{"compound": "BiSbSTe2", "space_group": "Pm", "method": "PBEsol", "shortest interatomic distance d_min [Å]": 2.589}
{"compound": "MgCdZn8Se10", "space_group": "Pm", "method": "PET-OMAD-S (machine-learned potential)", "isotropic shear modulus μ (Hill approximation) [GPa]": 24.25, "Young's modulus (Voigt–Reuss–Hill average) [GPa]": 63.95, "maximum zone-centre vibrational frequency of the computational cell [cm⁻¹]": 312.6, "E_mix (ref. CdZn4Se5 and MgZn4Se5, both Cm) [meV atom⁻¹]": -0.412, "Poisson's ratio ν_H in the Hill approximation": 0.319, "longitudinal sound speed in the polycrystalline material [km/s]": 4.196}
{"compound": "Ni2MnIn", "space_group": "Fm-3m", "expt.": "saturation moment per atom 1.085 μB (low-temperature magnetization)", "method": "PBEsol", "magnetic moment per atom [μB/atom]": 1.1}
{"compound": "WMoSe3Te", "space_group": "Pmn2_1", "system": "sheet, 2 layers", "method": "PBE+D3(BJ)", "remark": "doubtful", "ionization potential [eV]": 5.3}
{"compound": "PdNi", "space_group": "R-3m", "system": "(11-20)-oriented surface, 6.7 Å film", "method": "PBEsol", "remark": "doubtful: it includes the strain energy of another functional's geometry", "surface energy σ [J/m2]": 2.3}
{"compound": "HgZnTe2", "space_group": "R3m", "system": "(11-20) surface, 8.9 Å film", "method": "HSE06", "electron affinity [eV]": 3.7}
{"compound": "Ga4AlN3P2", "space_group": "R3m", "system": "(11-20) surface, 5.1 Å film", "method": "r2SCAN", "ionization potential [eV]": 5.4}
{"compound": "In2Ga2Te3S", "space_group": "R3m", "method": "PBE+D3(BJ)", "remark": "doubtful", "ε_∞ (isotropic average)": 12.06, "mean long-wavelength refractive index": 3.473}